First-principles data

CdHgTe2 in P3m1
functional: HSE06
computed widest gap near the Fermi level: 0.554 eV
computed gap between filled and empty levels: 0.554 eV

CaSeO3 in P21/c, P substituting for O (site 2 of 3), 1 in 24
functional: DSH
remark: doubtful
computed widest gap near the Fermi level: 3.643 eV

Ag2In2SSe3 in C2, No. 5
functional: HSE06
computed widest gap near the Fermi level: 1.109 eV
computed gap between filled and empty levels: 1.109 eV

calcium aluminum silicon nitride in P21, No. 4, neutral interstitial oxygen atom, cell size N_atoms = 36
functional: HSE06
computed widest gap near the Fermi level: 5.024 eV
computed gap between filled and empty levels: 5.024 eV
measured: undoped CaAlSiN3 (Cmc21): optical gap 5.3 eV (powder, absorption edge, approximate, diffuse reflection)

Ga6NP5 in P3m1, No. 156
functional: HSEsol
computed widest gap near the Fermi level: 0.369 eV
computed gap between filled and empty levels: 0.369 eV

ytterbium trifluoride in Pnma, No. 62
functional: HSEsol
remark: doubtful; 4f levels left out
computed widest gap near the Fermi level: 9.789 eV

gallium sesquisulfide in I41md, No. 109, cobalt at the gallium position, substituted fraction x = 1/16
functional: HSE06
computed widest gap near the Fermi level: 1.946 eV
computed gap between filled and empty levels: 0.734 eV
net spin moment of the cell: 2 μB
largest spin moment on one atom: 2.309 μB
measured: undoped Ga2S3 (Cc): band gap 3.2 eV

CdSn2O2Br2, nitrogen at the oxygen position in a sheet, 10% N-doped
functional: GGA-PBEsol
computed widest gap near the Fermi level: 2.020 eV
computed gap between filled and empty levels: 0.157 eV

Hf2SnGeO8 in Cmm2, No. 35, lead at the tin position, substituted fraction x = 1/4
functional: HSE06
computed widest gap near the Fermi level: 3.794 eV
computed gap between filled and empty levels: 3.794 eV

HfSi2C3 in Imm2, No. 44, lutetium at the hafnium position, substituted fraction x = 1/9
functional: r²SCAN
computed widest gap near the Fermi level: 0.371 eV
computed gap between filled and empty levels: 0.000 eV

Ag2In2SeTe3 in C2, No. 5, mercury at the indium position, substituted fraction x = 1/8
functional: OFR2
computed widest gap near the Fermi level: 0.218 eV
computed gap between filled and empty levels: 0.000 eV

Ge2SnF8, neutral fluorine vacancy (site 1 of 3) in a sheet, cell size N_atoms = 33
functional: HSE06
computed widest gap near the Fermi level: 2.107 eV
computed gap between filled and empty levels: 1.801 eV
net spin moment of the cell: 1 μB
largest spin moment on one atom: 0.218 μB

Mg2CuTeO6 in P1, No. 1, neutral oxygen vacancy (site 1 of 6), cell size N_atoms = 30
functional: PBEsol0
remark: doubtful
computed widest gap near the Fermi level: 2.991 eV

Sr3Lu4O9 in R3, neutral Lu vacancy (site 4 of 4), 32-atom cell
functional: WC
computed widest gap near the Fermi level: 3.482 eV
computed gap between filled and empty levels: 0.036 eV

Li5GaS4 in P21/m, No. 11, selenium at the sulfur position (site 1 of 3), substituted fraction x = 1/16
functional: HSE06
computed widest gap near the Fermi level: 3.861 eV
computed gap between filled and empty levels: 3.861 eV

In2Al5Sb7 in I-4m2, No. 119, neutral aluminum vacancy (site 3 of 3), cell size N_atoms = 28
functional: HSE06
computed widest gap near the Fermi level: 0.752 eV
computed gap between filled and empty levels: 0.000 eV

kesterite CZGS
functional: AM05
computed widest gap near the Fermi level: 0.725 eV
computed gap between filled and empty levels: 0.725 eV
measured: band gap 2.07 eV (300 K, optical transmission)

Bi2Ti4O11 in C2/m, Ge substituting for Bi, 1 in 6
functional: r²SCAN
computed widest gap near the Fermi level: 1.425 eV
computed gap between filled and empty levels: 1.425 eV
measured: undoped Bi2Ti4O11 (monoclinic, C2/c): optical gap 3.24 eV (powder, UV-Vis diffuse reflectance)

In2Al4AsSb5 in P1, No. 1
functional: HSE06
computed widest gap near the Fermi level: 0.979 eV
computed gap between filled and empty levels: 0.979 eV

SrAgCrSe3 in P21/m, No. 11, lead at the silver position, substituted fraction x = 1/4
functional: GGA-PBEsol
computed widest gap near the Fermi level: 0.265 eV
computed gap between filled and empty levels: 0.000 eV

HfV2WO10 in P4, No. 75
functional: PBEsol+U
computed widest gap near the Fermi level: 1.115 eV
computed gap between filled and empty levels: 1.115 eV

orthorhombic calcium hafnium oxide, sulfur at the oxygen position (next to 2 Ca and 2 Hf), substituted fraction x = 1/24
functional: GLLB-SC
computed widest gap near the Fermi level: 6.729 eV
computed gap between filled and empty levels: 6.729 eV

6H-carborundum in P63mc, No. 186, sulfur at the carbon position (site 1 of 3), substituted fraction x = 1/24
functional: HSE06
remark: doubtful: the cell, or its vacuum, may be too small for this result
computed widest gap near the Fermi level: 0.779 eV
measured: undoped SiC (6H, P63mc): band gap 3.02 eV

PbSnS2 in C2/m, No. 12, neutral sulfur vacancy (site 4 of 4), cell size N_atoms = 48
functional: HSE06
computed widest gap near the Fermi level: 0.280 eV
measured: undoped PbSnS2 (Pnma): optical gap 1.05 eV